First-principles data

Zr2TiN (Immm) | r²SCAN (remark: −2.62 eV on another face) | OH adsorption energy using the regularized-restored SCAN (r²SCAN) functional: -2.401 eV
Lu2(HPO3)3 (Pnma) | r²SCAN | E_ST (hole): 0.964 eV | self-trapped hole (STH) level above E_v: 2.57 eV
RhSi (Pnma) | r²SCAN | atomic volume: 14 Å^3/atom; vs lab value: RhSi (P21/c): volume = 13.04 Å³/atom (diffraction)
Hg3CdS4 (I-42m) | HSE06+D3 | magnetic moment: 0.0 μB per atom
ZnGa2O4 spinel, ISPIN = 1 | r2SCAN+U+rVV10 | formation enthalpy: -2.1 eV/atom
Ho2ZnSb4 (P-4m2) | r2SCAN+rVV10 | incompressibility: 68 GPa
BaCa2V2O8 (R-3) | HSE06 | calculated direct band gap: 5.44 eV
BaCu2SnS4 (P3_121) | r2SCAN+rVV10 | magnetic moment: 0.0 μB per atom
Y2CS (R-3m) | QSGW | QSGW direct band gap: 0.92 eV
wurtzite MgTe, (10-10) surface | r²SCAN (remark: on (10−10), C next to Mg, H to Te) | CH4 dissociation barrier relative to the adsorbed molecule at the r2SCAN level: 2.17 eV | dissociative adsorption barrier of gas-phase CH4 (r2SCAN): 2.043 eV | r2SCAN final-state (FS) energy of CH4 split into neighbouring adsorbates: 2.01 eV | CH4 dissociation TS energy (r2SCAN): 2.04 eV
Nb5GaSn2 (I4/mcm), (001) surface | r2SCAN+rVV10 | specific surface energy: 2.1 J m-2
Pb2Ti3O8 (C2/m), Ti-site Y | the study of a defect (r2SCAN+rVV10, against HSE06's band edges) | ΔH_f of the defect at E_F = E_VBM + E_g/2 in its most favorable growth limit: 0.67 eV | formation energy of the defect on its preferred site (Fermi level at midgap, most favourable chemical potentials): 0.67 eV